Relaxed structures from a DFT study of interstitial B in Nb2O5 (C2/c)

They can include metastable forms and reference structures, such as a clean host or a free molecule. Learned potentials proposed many of the starting structures, and made any amorphous part.

A periodic cell (BNb20O50, charge +1), relaxed in DD-RSH-CAM with forces of up to 0.23 eV/Å left:
71
Lattice="6.3972 -7.3394 0.0298 -7.8231 -2.4465 5.3619 -4.9713 -7.3394 -5.4214" pbc="T T T"
Nb -0.668 -13.546 -4.234
Nb -3.493 -11.073 -4.053
O -5.312 -6.765 -4.14
Nb -3.488 -6.097 -4.068
O -1.754 -14.976 -3.463
O -1.677 -10.163 -3.384
O 2.202 -11.967 -2.823
O -4.195 -9.52 -2.803
O -7.097 -9.937 -2.665
O -0.763 -7.596 -2.62
O -0.445 -12.789 -2.251
O -3.117 -11.92 -2.091
O 3.121 -9.446 -2.063
O -3.221 -7.009 -2.052
Nb -7.94 -8.575 -1.471
Nb -4.216 -13.43 -1.374
O -6.017 -12.837 -1.366
Nb -1.43 -10.954 -1.375
Nb 2.195 -10.938 -1.359
O 0.369 -10.381 -1.362
O -6.028 -7.521 -1.403
B -6.036 -6.109 -1.38
Nb -1.478 -6.097 -1.388
O 0.319 -5.453 -1.369
Nb -4.162 -8.564 -1.338
Nb 2.084 -6.093 -1.335
O -2.425 -14.329 -0.704
O -8.841 -11.892 -0.745
O -2.438 -9.42 -0.715
O -2.535 -4.583 -0.685
O 3.955 -7.002 -0.641
O -5.234 -5.468 -0.474
O -4.886 -14.924 -0.161
O -4.976 -9.94 -0.163
O 1.456 -7.604 -0.14
O 1.5 -2.701 -0.089
O -7.849 -9.493 0.024
O -1.507 -2.208 0.037
O -7.912 -14.402 0.074
O -1.486 -11.921 0.106
O -1.475 -7.069 0.084
O -3.965 -12.504 0.634
O -10.311 -10.111 0.617
O -4.014 -2.818 0.631
O -3.936 -7.631 0.694
O 2.425 -5.242 0.67
O -6.751 -11.596 1.252
Nb -8.577 -11.023 1.269
Nb -4.982 -10.998 1.308
O -0.357 -9.174 1.344
Nb -2.152 -8.562 1.338
Nb 1.446 -8.582 1.339
O -6.771 -6.712 1.341
Nb -8.574 -6.118 1.267
Nb -2.133 -3.677 1.306
O -0.341 -4.282 1.353
Nb -4.955 -6.218 1.494
O -3.162 -10.074 1.993
O -9.551 -7.658 1.953
O -3.168 -5.153 1.952
O -5.641 -9.533 2.56
O 0.762 -7.081 2.584
O -5.624 -4.614 2.553
O -8.596 -5.118 2.748
O -2.181 -7.563 2.797
O -4.682 -7.025 3.352
O -4.649 -2.099 3.358
Nb -2.849 -10.988 3.97
Nb -2.856 -6.054 3.985
O -1.063 -10.381 4.053
Nb -5.676 -3.665 4.066

A periodic cell (BNb20O50, charge +1), relaxed in DD-RSH-CAM with forces of up to 0.11 eV/Å left:
71
Lattice="6.3972 -7.3394 0.0298 -7.8231 -2.4465 5.3619 -4.9713 -7.3394 -5.4214" pbc="T T T"
Nb -0.71 -13.58 -4.193
Nb -3.501 -11.078 -4.058
O -5.244 -6.736 -4.112
Nb -3.497 -6.115 -4.082
O -1.792 -15 -3.436
O -1.682 -10.169 -3.386
O 2.22 -11.938 -2.84
O -4.191 -9.518 -2.803
O -7.09 -9.937 -2.659
O -0.767 -7.598 -2.613
O -0.467 -12.807 -2.232
O -3.137 -11.935 -2.091
O 3.105 -9.436 -2.063
O -3.221 -7.012 -2.051
Nb -7.959 -8.572 -1.45
Nb -4.241 -13.43 -1.381
O -6.027 -12.795 -1.386
Nb -1.431 -10.977 -1.375
Nb 2.199 -10.941 -1.374
O 0.361 -10.39 -1.373
O -6.03 -7.534 -1.405
B -6.035 -6.127 -1.393
Nb -1.453 -6.084 -1.382
O 0.342 -5.468 -1.365
Nb -4.139 -8.551 -1.345
Nb 2.138 -6.077 -1.349
O -2.439 -14.335 -0.702
O -8.834 -11.895 -0.732
O -2.44 -9.429 -0.723
O 3.944 -7.012 -0.703
O -2.532 -4.592 -0.675
O -5.221 -5.466 -0.519
O -4.891 -14.915 -0.172
O -4.988 -9.928 -0.162
O 1.463 -7.611 -0.148
O 1.494 -2.695 -0.094
O -7.842 -9.492 0.031
O -1.525 -2.197 0.039
O -7.867 -14.394 0.097
O -1.505 -11.909 0.115
O -1.449 -7.072 0.079
O -3.985 -12.487 0.621
O -10.297 -10.112 0.616
O -4.015 -2.828 0.638
O -3.894 -7.633 0.666
O 2.41 -5.219 0.67
O -6.757 -11.593 1.262
Nb -8.58 -11.036 1.287
Nb -4.973 -10.995 1.292
O -0.359 -9.179 1.345
Nb 1.442 -8.587 1.318
O -6.825 -6.71 1.328
Nb -8.569 -6.136 1.283
O -0.352 -4.272 1.344
Nb -2.156 -3.684 1.327
Nb -2.152 -8.559 1.351
Nb -4.946 -6.209 1.424
O -3.164 -10.074 1.978
O -9.55 -7.654 1.973
O -3.121 -5.162 2.005
O -5.647 -9.501 2.542
O -5.628 -4.61 2.546
O 0.741 -7.078 2.58
O -2.17 -7.573 2.815
O -8.619 -5.113 2.752
O -4.653 -7.005 3.368
O -4.648 -2.102 3.373
Nb -2.845 -10.978 3.978
Nb -2.852 -6.076 4.04
O -1.059 -10.367 4.052
Nb -5.677 -3.685 4.052

A periodic cell (BNb20O50, charge -1), relaxed in DD-RSH-CAM with forces of up to 0.43 eV/Å left:
71
Lattice="6.3972 -7.3394 0.0298 -7.8231 -2.4465 5.3619 -4.9713 -7.3394 -5.4214" pbc="T T T"
O -5.557 -7.195 -4.183
Nb -0.82 -13.454 -4.117
Nb -3.517 -11.051 -4.038
Nb -3.479 -6.175 -3.781
B -4.657 -8.001 -3.558
O -1.788 -14.993 -3.389
O -1.795 -10.075 -3.389
O -4.45 -9.269 -3.164
O 2.124 -12.036 -2.697
O -7.157 -9.996 -2.672
O -0.749 -12.511 -2.638
O -0.663 -7.569 -2.602
O -3.243 -11.81 -2.069
O 3.146 -9.456 -2.028
O -2.982 -6.953 -1.883
Nb -1.574 -10.991 -1.397
O 0.32 -10.374 -1.409
Nb -7.818 -8.538 -1.413
Nb 2.205 -6.125 -1.384
O -6.057 -12.822 -1.337
Nb 2.077 -10.918 -1.294
O -6.076 -7.884 -1.34
Nb -1.35 -6.023 -1.272
O 0.458 -5.431 -1.342
Nb -4.332 -13.651 -1.198
Nb -4.2 -8.343 -1.219
O -2.426 -14.353 -0.672
O -8.796 -11.965 -0.73
O -2.402 -9.411 -0.693
O 3.925 -7.037 -0.724
O -2.394 -4.553 -0.648
O -4.89 -10.012 -0.182
O -4.945 -15.006 -0.127
O 1.473 -7.61 -0.12
O -4.912 -5.103 -0.085
O 1.498 -2.755 -0.106
O -7.825 -9.539 0.049
O -7.833 -14.506 0.071
O -1.484 -11.965 0.079
O -1.485 -2.21 0.054
O -1.355 -7.041 0.179
O -3.951 -12.57 0.644
O -10.23 -10.2 0.568
O -3.909 -7.594 0.69
O 2.425 -5.244 0.688
O -3.965 -2.763 0.651
O -6.72 -11.641 1.262
Nb -8.546 -10.996 1.303
Nb -4.948 -11.021 1.272
Nb -2.123 -8.59 1.325
O -6.733 -6.737 1.319
Nb -8.542 -6.16 1.279
Nb -2.158 -3.711 1.312
O -0.342 -9.212 1.368
Nb 1.45 -8.557 1.379
Nb -4.969 -6.07 1.399
O -0.364 -4.298 1.358
O -3.143 -10.097 1.972
O -9.459 -7.645 2.012
O -3.115 -5.215 2.039
O -5.637 -9.523 2.49
O 0.752 -7.101 2.62
O -5.589 -4.65 2.618
O -8.573 -5.122 2.733
O -2.154 -7.608 2.798
O -4.633 -7.038 3.353
O -4.667 -2.135 3.361
Nb -2.881 -11.017 3.979
Nb -2.853 -6.097 4.027
O -7.453 -3.067 4.017
Nb -5.652 -3.601 4.105
